DFT (PBEsol) gives the (110) surface plane of thortveitite-type In<sub>2</sub>Si<sub>2</sub>O<sub>7</sub> (15.6 Å thick layer) a surface energy per unit area of 0.92 J m⁻².

HSEsol gives orthorhombic ordered Na<sub>0.5</sub>Li<sub>0.5</sub>C (#44) a calculated bandgap energy of 4.68 eV.

SevenNet-0 (machine-learned potential) gives a neutral missing oxygen atom (next to 1 Ti) in orthorhombic Ba<sub>2</sub>ZrTiO<sub>6</sub> (#38) (30-atom cell, chemical potentials of the pure elements) a formation energy of 5.16 eV.

DFT (PBEsol) predicts that iron replacing tin in a sheet of SnSb<sub>2</sub>Te<sub>4</sub> (site fraction 1/4) has a total spin magnetic moment of the cell of 4 μB and a maximum site-projected spin moment of 3.059 μB.

DFT (PBE) predicts that trigonal Tl<sub>4</sub>V<sub>2</sub>O<sub>7</sub> (#164) has an a-axis length of 6.076 Å, a c lattice constant of 7.914 Å, a density ρ of 6.770 g/cm^3, a mean nearest-neighbour distance of 2.019 Å and a minimum distance between any two atoms of 1.704 Å. In experiments on Tl4V2O7 (P-3m1), a = 5.939, c = 7.732 Å (293 K, diffraction). In experiments on Tl4V2O7 (phase not stated), the density is 8.21 g/cm³ (292 K).

PET-OMat-S (machine-learned potential) predicts that the (11-20) surface of TaNb2N3 (P-6m2) (5.9 Å film) has a surface energy per unit area of 2.65 J m⁻².

rev-vdW-DF2 predicts that Hf2Se3S (P-3m1) has a mean atomic volume of 24.5 Å³/atom.

DFT (LDA) gives the (101) surface plane of tetragonal CaCo<sub>2</sub>As<sub>2</sub> (#139) (11.2 Å thick layer) (remark: doubtful: it includes the strain energy of another functional's geometry) a surface energy per unit area of 1.30 J m⁻².

PET-MAD-S 1.6 (machine-learned potential) gives a neutral Ta vacancy (site 2 of 2) in Hf2Ta3C5 (C2/m) (30-atom cell, from the pure elements) a formation energy of 5.40 eV.

DFT (PBEsol) predicts that orthorhombic CoPt (#51) has a bulk elastic modulus of 245 GPa.

DFT (PBEsol) predicts that the (010) surface plane of orthorhombic Cs<sub>2</sub>Rb (#69) (15.1 Å thick layer) has a mean nearest-neighbour distance of 5.035 Å, a film thickness (nucleus to nucleus) of 11.76 Å and a minimum distance between any two atoms of 5.012 Å.

DFT (PBEsol) predicts that the (100) surface plane of orthorhombic ordered In<sub>0.5</sub>Al<sub>0.5</sub>N (#33) (8.6 Å thick layer) has a CBM depth below vacuum of 4.33 eV.

DFT (PBE) gives the (010) surface of FeAsCl (Pmn21) (11.4 Å film) (remark: doubtful) a calculated lowest direct band-gap energy E<sub>dir</sub> of 0.254 eV.

r²SCAN+rVV10 predicts that Janus SnSSe has a mean atomic volume of 24.6 Å³/atom.

DFT (LDA) predicts that an atomically thin sheet of monoclinic WTeSe (#6) (1L) (remark: doubtful) has an ionisation energy of 4.97 eV.

DFT (PBEsol) predicts that the (001) surface plane of MoSi2-type Ti<sub>2</sub>Zn (21.4 Å thick layer) has a mean nearest-neighbour distance of 2.719 Å, a film thickness (nucleus to nucleus) of 19.45 Å and a minimum distance between any two atoms of 2.675 Å.

rVV10 gives Sn3ZnO4 (Pmm2) an electron band mass of 0.55 m_e.

DFT (r2SCAN) gives cubic ordered CaTe<sub>0.75</sub>Se<sub>0.25</sub> (#221) (remark: doubtful: it includes the strain energy of another functional's geometry) a heat of formation of -1.97 eV/atom.

DFT (PBEsol) predicts that Ga2AlPAs2 (Cm) has a polycrystalline longitudinal sound velocity of 5.535 km s⁻¹, a polycrystalline transverse sound velocity of 3.184 km s⁻¹ and an elastic Debye temperature θ<sub>D</sub> of 376.4 K.

DFT (PBE) predicts that a neutral missing molybdenum atom (site 1 of 3) in trigonal WMo<sub>3</sub>Se<sub>2</sub>Te<sub>6</sub> (#156) (36-atom cell, chemical potentials of the pure elements) (remark: doubtful: it includes the strain energy of another functional's geometry) has a formation energy of 3.07 eV.

DFT (PBEsol) gives the (11-20) surface plane of hexagonal Ba<sub>2</sub>AgAuBi<sub>2</sub> (#187) (7.5 Å thick layer) an electron work function of 3.23 eV.

DFT (LDA) predicts that a sheet of Hf3SSe5 (R3) (1 layer) has a hole effective mass m<sub>h</sub>* harmonically averaged over directions of 0.178 m_e.

DFT (PBE) predicts that Sb substituting for Hg in HgCr2S4 (I41/amd) (1 in 4) (remark: doubtful) has an average DOS within approximately ±0.4 eV of the Fermi level of 0.179 states/eV per atom and a spin polarization near E<sub>F</sub> of -17.84 %.

PET-OMat-S (machine-learned potential) gives neutral antisite selenium on the sulfur sublattice (site 1 of 3) in monoclinic Pt<sub>3</sub>TeS<sub>3</sub>Se<sub>2</sub> (#8) (27-atom cell, chemical potentials of the pure elements) (remark: doubtful: it includes the strain energy of another functional's geometry) a formation energy of 0.00 eV.

EAM (force field) gives orthorhombic Mg<sub>3</sub>Cu<sub>2</sub>Ag<sub>3</sub> (#21) (remark: doubtful: it relaxed to a cell whose proportions differ from the given one's by over 8%) a bulk elastic modulus of 84 GPa.

PET-MAD-S 1.6+D3(BJ) (machine-learned potential) gives the (110) surface plane of zinc-blende AlAs (#216) (8.1 Å thick layer) a surface energy per unit area of 0.99 J m⁻².

DFT (PBEsol) predicts that tetragonal Pb<sub>8</sub>SnSiGe<sub>2</sub> (#139) has an average DOS within approximately ±0.4 eV of the Fermi level of 0.412 states/eV per atom.

r²SCAN+rVV10 predicts that the (100) surface of ZrO2 (Pca21) (8.0 Å film) (remark: doubtful: the cells may differ in a second way, such as a distortion that only some of them made, so their differences needn't come from the stated change) has a calculated bandgap energy of 4.03 eV. In experiments on bulk ZrO2 (phase not stated), the band gap is 5.8 eV (indirect).

revPBE gives the (110) surface plane of rock-salt ScBi (#225) (8.4 Å thick layer) an electron work function of 3.65 eV.

HSE06@PBE predicts that rhombohedral Li<sub>2</sub>TaNbO<sub>6</sub> (#146) has a calculated bandgap energy of 5.46 eV.

DFT (r2SCAN) predicts that the (010) surface of W3Mo2 (Fmmm) (4.5 Å film) has an average DOS within approximately ±0.2 eV of the Fermi level of 0.917 states/eV per atom.

PET-MAD-S 1.6 (machine-learned potential) predicts that SnGe2Si21 (Cmm2) has a heat of formation of 0.14 eV/atom.